formula & symmetry & method & result & expt. \\
\hline
Cl$_4$H$_4$N$_4$ & P$\bar{1}$, triclinic & r2SCAN+rVV10 & volume 13.9 A^3/atom & - \\
Au$_3$KTe$_2$ & P$\bar{3}$m1, trigonal & HSEsol & computed direct gap E$_g$^dir 2.05 eV; density ρ 7.62 g/cc; energy relative to competing phases 33 meV/atom & - \\
NaO$_6$OsPr$_2$ & P2$_1$/c, monoclinic & DFT-r2SCAN & spin polarisation of the current along its most favourable direction 0.0 %; maximum altermagnetic spin splitting 0.00 eV; avg. altermagnetic splitting ΔE$_{avg}$ 0.000 eV; energy of the lowest non-altermagnetic order relative to the lowest altermagnetic order -0.6 meV per magnetic atom & - \\
LaNpF6 & Amm2 & DFT-r2SCAN & enthalpy of formation -4.32 eV atom⁻¹ & - \\
ordered K$_{0.5}$Li$_{1.5}$S & P$\bar{3}$m1, trigonal & r2SCAN+rVV10 & volume 17.9 A^3/atom & - \\
Li$_5$Mn$_3$Sb$_4$ & I$\bar{4}$2m, tetragonal & DFT-r2SCAN & largest local moment 4.38 μB; magnetisation μ$_{0M}$ 0.60 T; Fermi-level spin polarization magnitude 100 %; magnetic energy difference ΔE = E$_{other}$ − E$_{FM}$ (lowest-energy other order) 20 meV per magnetic atom & - \\
LuNiAlSi2 & I-4m2 & DFT-r2SCAN & computed E$_g$ 0.00 eV & - \\
CsAgC4Cl2 & P21/m & r2SCAN+rVV10 & enthalpy of formation -0.73 eV atom⁻¹ & - \\
BIr$_5$OsTi$_2$ & P4/nmm, tetragonal & DFT-PBE & enthalpy of formation -0.65 eV atom⁻¹ & - \\
BeHCl & P21/c & DFT-HSE06 & computed E$_g$ 6.86 eV & - \\
Al$_2$C$_3$N$_6$ & C2/m, monoclinic & r2SCAN+D4 & computed direct gap E$_g$^dir 3.40 eV & - \\
F$_6$Na$_3$Rh & Fddd, orthorhombic & DFT-r2SCAN & density ρ 3.56 g/cc; cohesion energy 3.88 eV atom⁻¹ & - \\
F$_6$LiSb & R$\bar{3}$, rhombohedral & DFT-r2SCAN & computed E$_g$ 6.26 eV & - \\
Cs$_2$H$_6$InLi & P$\bar{3}$m1, trigonal & r2SCANh & volume 17.9 A^3/atom & - \\
Cu3BrCl2 & I-4m2 & r2SCAN+rVV10 & net magnetization 0.00 Bohr magnetons per atom & - \\
BrSe$_2$ & Cm, monoclinic & r2SCAN+D4 & enthalpy of formation 0.04 eV atom⁻¹ & - \\
BaCoS2 & P21/m & DFT-r2SCAN & enthalpy of formation -1.42 eV atom⁻¹ & - \\
Ca2TeI2 & R-3m & rev-vdW-DF2 & computed direct gap E$_g$^dir 3.22 eV & - \\
LuSc(BO3)2 & R-3c & DFT-PBE & net magnetization 0.00 Bohr magnetons per atom & - \\
half-Heusler CoHfSb & F$\bar{4}$3m, cubic & DFT-PBE & density ρ 10.66 g/cc; cohesion energy 5.39 eV atom⁻¹ & - \\
NeFeF3 & Pm-3m & r2SCAN+U & volume 11.7 A^3/atom & - \\
HfS$_4$ScTl & Cmc2$_1$, orthorhombic & r2SCAN+rVV10 & volume 22.1 A^3/atom & - \\
B$_2$HgO$_3$ & P$\bar{1}$, triclinic & r2SCAN+rVV10 & net magnetization 0.00 Bohr magnetons per atom & - \\
Cl$_5$FeTl$_3$ & I4/mcm, tetragonal & r2SCAN+U & volume 28.7 A^3/atom & volume 28.89 Å³/atom (diffraction) \\
PaPtSe$_4$ & P2/m, monoclinic & r2SCAN+rVV10 & enthalpy of formation -0.96 eV atom⁻¹ & - \\
Ge$_2$S$_5$Sr & Cm, monoclinic & DFT-r2SCAN & density ρ 2.97 g/cc; energy relative to competing phases 75 meV/atom; cohesion energy 3.91 eV atom⁻¹ & - \\
F$_6$MnV & P2$_1$/c, monoclinic & DFT-r2SCAN & density ρ 3.44 g/cc; energy relative to competing phases -17 meV/atom; cohesion energy 4.73 eV atom⁻¹ & - \\
TbNiAl$_{2}$ & Cmcm & DFT-r2SCAN & incompressibility 97 GPa & - \\
Al$_2$LiNaTe$_4$ & I4, tetragonal & HSEsol & computed E$_g$ 1.95 eV & - \\
Ba2Sc2S5 & Ima2 & r2SCAN+rVV10 & density ρ 3.56 g/cc; cohesion energy 5.44 eV atom⁻¹ & - \\
C$_2$HNBr$_3$ & P$\bar{1}$, triclinic & r2SCAN+D4 & net magnetization 0.00 Bohr magnetons per atom & - \\
GaOSe & P2$_1$, monoclinic & r2SCAN+rVV10 & enthalpy of formation -1.26 eV atom⁻¹ & - \\